Calculated properties

[r²SCAN] NbVW2 (space group F-43m): lattice constant a = 6.309 Å, density = 13.53 g/cm³, mean distance to the nearest neighbour = 2.732 Å
[r²SCAN] tetragonal B3N2As (space group I-4m2), at 5 GPa: lattice constant a = 2.827 Å, lattice constant c = 12.08 Å, density = 4.658 g/cm³, mean distance to the nearest neighbour = 1.696 Å, shortest distance from B to its first shell of neighbours = 1.646 Å, longest distance from B to its first shell of neighbours = 1.647 Å
[rVV10] PtCl3I (space group C2/m), +1.2% biaxial strain in the (001) plane: lattice constant a = 11.27 Å, lattice constant b = 7.742 Å, lattice constant c = 7.905 Å, density = 5.535 g/cm³, mean distance to the nearest neighbour = 2.454 Å, shortest distance from Cl to its first shell of neighbours = 2.370 Å
[r²SCAN] tetragonal Al2BP2As (space group I-4m2), -2.4% biaxial strain in the (001) plane: lattice constant a = 3.567 Å, lattice constant c = 16.50 Å, density = 3.189 g/cm³, mean distance to the nearest neighbour = 2.212 Å, shortest distance from Al to its first shell of neighbours = 2.323 Å, longest distance from Al to its first shell of neighbours = 2.365 Å
[PBEsol] monoclinic intermetallic SrMg2Zn2 (space group C2/m): lattice constant a = 11.29 Å, lattice constant b = 4.242 Å, lattice constant c = 5.266 Å, density = 3.639 g/cm³, mean distance to the nearest neighbour = 2.770 Å, β of the conventional cell = 105.0 °
[PBEsol] monoclinic ordered Sn0.25Ge0.125Si0.625 (space group Pm): lattice constant a = 7.019 Å, lattice constant b = 4.058 Å, lattice constant c = 7.051 Å, density = 3.953 g/cm³, mean distance to the nearest neighbour = 2.412 Å, β of the conventional cell = 109.6 °
[r²SCAN] rhombohedral intermetallic V6Mo (space group R-3), -3% biaxial strain in the (0001) plane: lattice constant a = 10.86 Å, lattice constant c = 2.760 Å, density = 7.102 g/cm³, mean distance to the nearest neighbour = 2.488 Å, shortest distance from V to its first shell of neighbours = 2.477 Å, longest distance from V to its first shell of neighbours = 3.023 Å
[rVV10] TiZrS4 (space group Cm): lattice constant a = 6.209 Å, lattice constant b = 3.586 Å, lattice constant c = 11.70 Å, density = 3.409 g/cm³, mean distance to the nearest neighbour = 2.500 Å, mean distance from Zr to its 6 nearest neighbours = 2.564 Å
[HSE06] rhombohedral AuAlSe2 (gold aluminum selenide) (space group R-3m): lattice constant a = 3.759 Å, lattice constant c = 22.50 Å, density = 6.908 g/cm³, mean distance to the nearest neighbour = 2.449 Å
[r²SCAN+D3(BJ)] orthorhombic SiS2, -1.5% uniaxial strain along [010]: lattice constant a = 5.550 Å, lattice constant b = 9.436 Å, lattice constant c = 5.516 Å, density = 2.120 g/cm³, mean distance to the nearest neighbour = 2.129 Å, shortest distance from S to its first shell of neighbours = 2.129 Å; vs observed: SiS2 (Ibam): a = 5.564 Å (structure determination, on the paper's own axes); unstrained SiS2 (orthorhombic, Ibam): density 2.02 g/cm³
[HSE06+D3] VF5 (space group P4/n), at 1.5 GPa: lattice constant a = 5.954 Å, lattice constant c = 4.439 Å, density = 3.080 g/cm³, mean distance to the nearest neighbour = 1.714 Å, shortest distance from F to its first shell of neighbours = 1.689 Å, longest distance from F to its first shell of neighbours = 1.727 Å
[r²SCAN] tetragonal ordered GaP0.4As0.4Sb0.2 (space group I-4m2): lattice constant a = 4.015 Å, lattice constant c = 28.32 Å, density = 4.963 g/cm³, mean distance to the nearest neighbour = 2.439 Å
[r²SCAN] TaRhCo (space group P63/mmc): lattice constant a = 4.230 Å, lattice constant c = 5.286 Å, density = 13.90 g/cm³, mean distance to the nearest neighbour = 2.509 Å, shortest distance from Rh to its first shell of neighbours = 2.643 Å, longest distance from Rh to its first shell of neighbours = 2.777 Å
[r²SCAN] monoclinic ScSbO4 (space group P21/c): lattice constant a = 5.715 Å, lattice constant b = 4.734 Å, lattice constant c = 5.659 Å, density = 5.380 g/cm³, mean distance to the nearest neighbour = 1.991 Å, β of the conventional cell = 111.5 °
[HSE06] chalcostibite CuSbS2 (space group Pnma): lattice constant a = 6.066 Å, lattice constant b = 3.806 Å, lattice constant c = 14.58 Å, density = 4.921 g/cm³, mean distance to the nearest neighbour = 2.350 Å, shortest distance from Cu to its first shell of neighbours = 2.318 Å; vs observed: a = 6.021, b = 3.802, c = 14.501 Å (orthorhombic chalcostibite, powder XRD, on the paper's own axes), density 4.98 g/cm³ (orthorhombic)
[r²SCAN] NaLiCdTiO4 (space group I-4), +3% biaxial strain in the (001) plane: lattice constant a = 5.159 Å, lattice constant c = 7.985 Å, density = 3.973 g/cm³, mean distance to the nearest neighbour = 1.960 Å, shortest distance from Li to its first shell of neighbours = 2.008 Å, longest distance from Li to its first shell of neighbours = 2.008 Å
[r²SCAN] trigonal SrMg2N2 (strontium magnesium nitride) (space group P-3m1), +1.5% uniaxial strain along [1-100]: lattice constant a = 3.648 Å, lattice constant c = 6.329 Å, density = 3.773 g/cm³, mean distance to the nearest neighbour = 2.279 Å, shortest distance from N to its first shell of neighbours = 2.165 Å, longest distance from N to its first shell of neighbours = 2.207 Å; vs observed: unstrained SrMg2N2 (P-3m1): a = 3.622, c = 6.359 Å
[r²SCAN] cubic intermetallic VCo2Zn (space group Fm-3m): lattice constant a = 5.685 Å, density = 8.468 g/cm³, mean distance to the nearest neighbour = 2.462 Å
[r²SCAN] Pb3SeTe2 (space group Immm): lattice constant a = 4.531 Å, lattice constant b = 6.434 Å, lattice constant c = 13.61 Å, density = 8.002 g/cm³, mean distance to the nearest neighbour = 3.163 Å
[r²SCAN] monoclinic intermetallic YScAg4 (space group C2/m), +0.5% biaxial strain in the (010) plane: lattice constant a = 9.778 Å, lattice constant b = 3.602 Å, lattice constant c = 7.321 Å, density = 7.830 g/cm³, mean distance to the nearest neighbour = 2.925 Å, shortest distance from Y to its first shell of neighbours = 3.026 Å
[r²SCAN] Ga2AlP2As (space group I-4m2), at 4 GPa: lattice constant a = 3.858 Å, lattice constant c = 16.31 Å, density = 4.150 g/cm³, mean distance to the nearest neighbour = 2.351 Å, shortest distance from As to its first shell of neighbours = 2.396 Å, longest distance from As to its first shell of neighbours = 2.396 Å
[r²SCAN] orthorhombic BiAsO4 (space group Pbcn): lattice constant a = 4.907 Å, lattice constant b = 12.15 Å, lattice constant c = 5.296 Å, density = 7.321 g/cm³, mean distance to the nearest neighbour = 1.822 Å, mean distance from Bi to its 8 nearest neighbours = 2.484 Å; vs observed: BiAsO4 (rooseveltite, monazite type, P21/c): density 6.86 g/cm³
[r²SCAN] Y2ScGa6 (space group P6/mmm): lattice constant a = 7.184 Å, lattice constant c = 4.048 Å, density = 5.885 g/cm³, mean distance to the nearest neighbour = 2.631 Å
[r²SCAN] Cs2CaCd2S4 (space group C2/m), -1.2% uniaxial strain along [100]: lattice constant a = 15.86 Å, lattice constant b = 4.251 Å, lattice constant c = 8.151 Å, density = 4.179 g/cm³, mean distance to the nearest neighbour = 2.786 Å, shortest distance from Cd to its first shell of neighbours = 2.465 Å